Computed values

| compound | symmetry | system | method | remark | result | experimental value |
|---|---|---|---|---|---|---|
| TlNiInF₆ | P312, no. 149 | - | CHGNet 0.3.0 (machine-learned potential) | - | volume 18.0 Å³/atom | - |
| Hf₂S | P6₃/mmc, no. 194 | -0.8% uniaxial strain along [1-100] | MACE-MPA-0 (machine-learned potential) | - | volume 19.5 Å³/atom | - |
| Sc6Ag2Ga3Sn | I4mm | - | MACE-MPA-0 (machine-learned potential) | - | shear modulus (Hill average) 21.78 GPa; Young's modulus (Hill average) 59.07 GPa; elastic constant C11 107.8 GPa; elastic constant C12 28.94 GPa; elastic constant C13 66.68 GPa; elastic constant C33 78.31 GPa | - |
| Hf3Fe2Ni | I4/mmm | I4/mmm order with 56% unlike pairs | PET-OMat-S (machine-learned potential) | - | volume 15.6 Å³/atom | - |
| MgHg₇O₈ | Cm, no. 8 | - | PBE0@PBE | - | computed band gap 1.53 eV | - |
| Cd₅MgS₅Se | Cm, no. 8 | - | PET-OMat-S+D3(BJ) (machine-learned potential) | - | volume 25.3 Å³/atom | - |
| face-centered cubic Ar | - | - | HSE06+D3 | - | lattice constant a 5.619 Å; density 1.495 g/cm³; mean distance to the nearest neighbour 3.973 Å | a = 5.31 Å (fcc), density = 1.77 g/cm³ (fcc) |
| NbTaCo3Ir | R3m | - | r2SCAN | doubtful | elastic constant C44 112.5 GPa; Poisson's ratio (Hill average) 0.304; longitudinal speed of sound in a polycrystal 5.330 km/s; transverse speed of sound in a polycrystal 2.830 km/s; elastic Debye temperature 393.3 K | - |
| NaHSe | Cc, no. 9 | - | B3PW91 | - | onset of strong absorption (10 per μm) 5.144 eV; reflectance at 589 nm 7.456 %; refractive index at 589 nm 1.751; extinction coefficient at 589 nm 0.000; refractive index at 193 nm 2.387; extinction coefficient at 193 nm 0.571 | - |
| Sn₂Si₄C₃Ge₃ | Pmm2, no. 25 | +2% biaxial strain in the (010) plane, other dimensions held | BEEF-vdW | - | computed band gap 0.00 eV | - |
| Si₄GeSn₃ | P3m1, no. 156 | - | r2SCAN | - | volume 25.7 Å³/atom | - |
| GaVO₄ | I4₁/amd, no. 141 | - | PET-MAD-S 1.6+D3(BJ) (machine-learned potential) | - | bulk modulus 198 GPa | - |
| RuZrNbN₂ | R3m, no. 160 | -3% uniaxial strain along [0001], other dimensions held | AM05 | - | density of states within about 0.2 eV of the Fermi level 0.590 states/eV per atom | - |
| TiO₃ | Cmcm, no. 63 | - | r2SCAN+rVV10 | - | computed smallest direct gap 2.671 eV | - |
| CuGeBiSe | R3m | - | MACE-MPA-0 (machine-learned potential) | without LO-TO splitting | highest zone-center phonon 224 cm-1 | - |
| WTi2IrO8 | Cmm2 | at 20 GPa | r2SCAN | - | longest distance from Ti to its first shell of neighbours 2.007 Å; change in volume -6.533 % | - |
| La₂Al₂Pb₃Ge | P3m1, no. 156 | +1.6% uniaxial strain along [11-20] | PBEsol | - | mean transverse strain -0.620 % | - |
| COSe | R3m | +4.5% biaxial strain in the (10-10) plane | HSE06+D3 | - | lattice constant c 6.307 Å; density 2.160 g/cm³; mean distance to the nearest neighbour 1.340 Å; shortest distance from C to its first shell of neighbours 1.158 Å; longest distance from C to its first shell of neighbours 1.158 Å; strain normal to the (10-10) plane -2.171 % | - |
| α-MoB₂ | P6/mmm, no. 191 | - | r2SCAN | - | computed band gap 0.00 eV | band gap = 0 eV (hexagonal, metallic, no gap) |
| CTe₁₄ | R3̄m, no. 166 | - | rVV10 | doubtful | hole mass (harmonic mean over directions) 1.101 m_e | - |
| CdPbSSe | R3m, no. 160 | - | PET-OMat-S (machine-learned potential) | without LO-TO splitting | highest zone-center phonon 228 cm-1 | - |
| WPtS₃Se | Pm, no. 6 | - | r2SCAN+rVV10 | - | mean distance from the W site to its 6 nearest neighbours 2.445 Å | - |
| Fe3Ge | Pm-3m | -2% uniaxial strain along [001] | PBEsol | - | density of states within about 0.2 eV of the Fermi level 0.776 states/eV per atom; mean Fermi velocity 2.353 10⁵ m/s; spin polarisation near the Fermi level -65.24 %; largest spin moment on one atom 2.179 μB; magnetocrystalline anisotropy (positive for an easy axis) -0.043 meV/atom; magnetocrystalline anisotropy per volume (positive for an easy axis) -0.600 MJ/m³ | unstrained Fe3Ge (Pm-3m): ordered moment = 2.2 μB (for Fe, magnetization and Mossbauer spectroscopy) |
| B2 NpSe | - | - | r2SCAN | - | density of states within about 0.2 eV of the Fermi level 1.663 states/eV per atom; mean Fermi velocity 1.120 10⁵ m/s; spin polarisation near the Fermi level 96.81 %; largest spin moment on one atom 4.489 μB | NpSe (Fm-3m): ordered moment = 1.3 μB (for Np) |
| V4MoSi3 | I4/mcm | - | SevenNet-l3i5 (machine-learned potential) | - | bulk modulus 201 GPa | - |
| inverse perovskite Ti₃InN | - | -2.4% uniaxial strain along [001], other dimensions held | WC | - | energy relative to the unstrained cell 5.245 meV/atom; uniaxial stress, positive in tension -5.326 GPa | - |
| Nb2CoAl3 | Cmmm | - | r2SCAN | doubtful | formation energy -0.33 eV/atom | - |
| MnGaB | Cmmm, no. 65 | - | SG4 | - | density of states within about 0.2 eV of the Fermi level 0.488 states/eV per atom | - |
| CuNi₄Al₅ | P3m1, no. 156 | at 2 GPa | r2SCAN+rVV10 | - | density of states within about 0.2 eV of the Fermi level 0.486 states/eV per atom | - |
| Ag8In3Sn | R3m | - | AM05 | doubtful: the k-mesh, or the interpolation on it, may be too coarse | density of states within about 0.4 eV of the Fermi level 0.350 states/eV per atom | - |
| Pb₂STe | C2/m, no. 12 | - | HSE06 | - | formation energy -0.49 eV/atom | - |
| SnPtS4 | P2/c | - | MVS | - | electron effective mass 0.50 m_e | - |